DFT results

When luzonite Al0.25Ga0.75As is calculated with DFT-PBE, the atomic volume is 23.7 Å³ per atom.

When ordered Hf0.5Ti0.5O2 in #119 is calculated with DFT-PBEsol, the E_form is -3.35 eV/atom. As measured, HfTiO4 (orthorhombic alpha-PbO2 type, disordered, Pbcn) has a formation enthalpy of -2034 kJ/mol (powder, 298 K, oxide-melt solution calorimetry with tabulated oxide enthalpies).

When the (11-20) surface of Ba2PCl in R-3m (11.4 Å film) is calculated with DFT-PBEsol, the EA is 2.27 eV.

When a sheet of Nb2O5 is calculated with DFT-PBE, the EA is 6.43 eV.

We ran DFT-PBEsol on a (010)-oriented zirconium diphosphide surface in #62 (film 7.0 angstroms in thickness) and found that its DOS within ~0.2 eV of EF is 0.285 states/eV per atom.

When Si2GeSn in Cm is calculated with GFN1-xTB (tight binding), the atomic volume is 24.8 Å³ per atom.

We ran PET-OMat-S (machine-learned potential) on InGaSb2 in Cm and found that its atomic volume is 26.4 Å³ per atom.

When Fe2CoPt3Ni2 in #160 is calculated with DFT-PBE, the calculated energy gap is 0.00 eV.

When a (110)-oriented Li2ClF surface in #123 (film 9.5 angstroms in thickness) is calculated with PBEsol+D3(BJ) (remark: doubtful: the cells may differ in a second way, such as a distortion that only some of them made, so their differences needn't come from the stated change), the ionization potential (IP) is 7.39 eV.

When B substituting for Si (site 9 of 11) in GeSi11 in P3m1 (1 in 44) is calculated with DFT-PBE, the unit-cell edge length a is 3.846 Å, the c is 19.07 Å, the doped-site bond distance d_avg, averaged over the 4 nearest neighbours is 2.109 Å and the per-atom volume change ΔV/V0 is -1.937 %.

We ran WC on a (11-20)-oriented ordered InP0.5Sb0.5 surface in #156 (film 6.7 angstroms in thickness) and found that its calculated energy gap is 0.72 eV.

When a neutral O interstitial in PbCdSSe in R3m (28-atom cell, from the pure elements) is calculated with SevenNet-0 (machine-learned potential), the E_f is -0.71 eV.

When a 2D slab of Zr3PtSe8 is calculated with DFT-PBE (remark: doubtful: it includes the strain energy of another functional's geometry), the E_form is -1.04 eV/atom.

We ran DFT-PBEsol on a (11-20)-oriented CrMo3C2N2 surface in #187 (film 4.2 angstroms in thickness) (remark: doubtful) and found that its calculated energy gap is 0.00 eV.

We ran PBE+D3(BJ) on a 2D slab of monoclinic indium(II) selenide in #12 (N = 2 layers) and found that its ionization potential (IP) is 5.45 eV.

We ran PBE+D3(BJ) on a neutral S antisite on the Se site (site 4 of 4) in ordered W0.5Mo0.5SSe in #1 (24-atom simulation cell, with respect to the elemental phases) (remark: doubtful: it relaxed to a cell whose proportions differ from the given one's by over 8%) and found that its E_f is -0.55 eV.

When the (0001) surface of VGe2 in P6222 (10.9 Å film) is calculated with DFT (LDA) (remark: doubtful), the work function φ is 4.52 eV.

We ran DFT-PBEsol on Sn2SiGe3 in P3m1 and found that its unit-cell edge length a is 4.197 Å, its c is 10.27 Å, its calculated density is 5.123 g cm⁻³, its average nearest-neighbor distance is 2.487 Å and its smallest separation between two non-hydrogen atoms is 2.410 Å.

We ran DFT-PBEsol on the (010) surface of CaMgC2N4 in C2/m (8.6 Å film) and found that its ionization potential (IP) is 4.67 eV.

When a (001)-oriented KVSe2 surface in #15 (film 10.4 angstroms in thickness) is calculated with DFT-PBEsol, the surface formation energy is 0.76 J m-2.

We ran WC on a N-on-O substitution (next to 3 In and 1 Zn) in ordered Cd0.5Zn0.5In2O4 in #216 (N doping level: 12.5%) and found that its calculated largest eigenvalue gap in the neighborhood of the Fermi level is 0.289 eV and its calculated occupied-unoccupied gap is 0.000 eV.

When a (001)-oriented chromium monoboride surface in #63 (film 14.5 angstroms in thickness) is calculated with DFT-PBEsol, the average nearest-neighbor distance is 1.941 Å, the film thickness measured between the outermost atomic centers is 13.03 Å and the shortest interatomic distance is 1.741 Å.

When LaY5Nb2O14 in #12 is calculated with DFT-PBEsol (remark: doubtful: the cell and its end members may not have kept one structure), the ΔE_mix vs. Cmcm La3NbO7 and Cmcm Y3NbO7 is -17.14 meV/atom.

When the neutral Si self-interstitial in ordered PtGe0.5Si0.5 in #6 (32 atoms/cell) is calculated with DFT-r2SCAN, the DOS within ~0.4 eV of EF is 0.294 states/eV per atom.

We ran DFT-PBE on a neutral missing Cd atom (site 3 of 3) in MgCd3Zn2S6 in #1 (24 atoms/cell) (remark: doubtful: the moment doesn't fit the electron count, so bands are partly filled on this k-mesh) and found that its total magnetization of the cell is 1.831 μ_B and its maximum atom-resolved spin moment is 0.254 μ_B.

We ran DFT-PBE on the (001) surface of LiAlO2 in P41212 (6.3 Å film) and found that its EA is 2.50 eV.

When Ta2NbWO8 in Pmmm is calculated with DFT-PBEsol, the DOS within ~0.4 eV of EF is 0.431 states/eV per atom.

We ran rev-vdW-DF2 on a 2D slab of theophrastite (H2NiO2) (N = 3 layers) and found that its vertical distance between the top and bottom atoms is 12.92 Å and its average interlayer distance d is 4.487 Å.

We ran SevenNet-l3i5 (machine-learned potential) on the (110) surface of MnCoCuAl in P4mm (6.3 Å film) (remark: not the ground state) and found that its surface formation energy is 1.47 J m-2.

When a 2D slab of WVSeS3 is calculated with DFT-PBEsol, the average nearest-neighbor distance is 2.372 Å, the vertical distance between the top and bottom atoms is 3.179 Å, the unit-cell edge length a is 3.178 Å, the unit-cell parameter b is 5.509 Å, the average nearest-neighbor distance around S (CN = 3) is 2.358 Å and the average nearest-neighbor distance around Se (CN = 3) is 2.509 Å.

We ran SevenNet-l3i5 (machine-learned potential) on a W-on-Mo substitution (next to 6 Se) in MoSeTe in #187 (1 out of 8) (remark: doubtful: it includes the strain energy of another functional's geometry) and found that its ΔE_sub is 0.36 eV.

We ran DFT-PBE on palladium ditelluride in #205 and found that its calculated energy gap is 0.00 eV. Measurements on PdTe2 (C6, P-3m1) find a band gap of 0 eV (a metal, no gap).